{"formula": "Ga2STe2", "sg": "Imm2, No. 44", "xc": "r2SCAN", "volume per atom [Å³/atom]": 29.2}
{"formula": "MgO", "sg": "Fm-3m, No. 225", "xc": "r2SCAN", "volume per atom [Å³/atom]": 9.2, "experiment": "volume 9.35 Å³/atom (300 K, diffraction)"}